Calculated properties

formula, space group, case, expt., method, remark, result
(100)-oriented BaCuCoAs2 surface, "I-4m2, #119", 6.2 Å film, -, PBE, -, mean distance to the nearest neighbour 2.527 Å; distance between the film's outermost nuclei 4.795 Å; shortest distance between two atoms 2.263 Å
WSSe, "P-3m1, #164", "atomically thin sheet, 4 layers", "WSSe (P3m1): optical gap 1.84 eV (film, 1 layer, photoluminescence band centre)", HSE06@PBE, -, calculated band gap 1.30 eV
(110)-oriented FeCoB surface, "Fmmm, #69", 3.5 Å film, -, PBEsol, -, net moment 1.11 μB/atom
HfSSe, -, "S(Se)^{0} center in a sheet, under +2.4% of biaxial strain in its plane, 36-atom cell", -, HSE03, doubtful, electron affinity 4.82 eV
Ti3CN2, "P-3m1, #164", -, -, PBE, -, volume 9.8 Å³/atom
(110)-oriented Ga2Al2PN3 surface, "Fmm2, #42", 7.2 Å film, -, HSE06@PBE, -, ionization energy 4.91 eV
NbMo3Se8, "Imm2, #44", "W(Mo) center (site 2 of 2), 1 in 6", -, PBE+D3(BJ), -, substitution energy 0.35 eV
ordered Mg0.5Zn0.5Te0.75Se0.25, "R3m, #160", -, -, PBEsol, doubtful: the cell and its end members may not have kept one structure, energy of mixing from MgZnSe2 and MgZnTe2 in the R3m structure 43.16 meV/atom
CdI2-type FeBr2, "P-3m1, #164", -, "ordered moment 4.4 μB (CdI2-type, for Fe)", HSE06, -, largest spin moment on one atom 3.633 μB
CdO, P42/mnm, "In substituting for Cd, 1 in 16", -, r²SCAN, -, lattice constant a 6.096 Å; lattice constant c 3.657 Å; mean distance from the doped site to its 4 nearest neighbours 2.081 Å; change in volume per atom 0.099 %
PdNiSi2, P21/m, -, -, PBE, -, density of states within about 0.2 eV of the Fermi level 0.337 states/eV per atom
TeSe5, "C2, #5", -, -, PET-MAD-S 1.6 (machine-learned potential), -, bulk modulus 10 GPa
Pt2InAs, Pmn21, -, -, PBEsol, -, volume 17.7 Å³/atom
1T-SnSSe, -, "atomically thin sheet, 1 layer", -, LDA, -, energy of formation -0.37 eV/atom
(100)-oriented ZrGeO4 surface, "I-4m2, #119", 5.8 Å film, -, PBEsol, doubtful: it includes the strain energy of another functional's geometry, surface energy 0.82 J/m2
(100)-oriented RhNiAs surface, "P4/nmm, #129", 7.1 Å film, -, PBEsol, -, surface energy 1.77 J/m2